C18H15Cl6NO5 (P1): calculated and measured properties

Volume. Calculations give 11.27 Å³/atom with r2SCAN+rVV10. Experiment gives 11.86 Å³/atom (298 K, diffraction).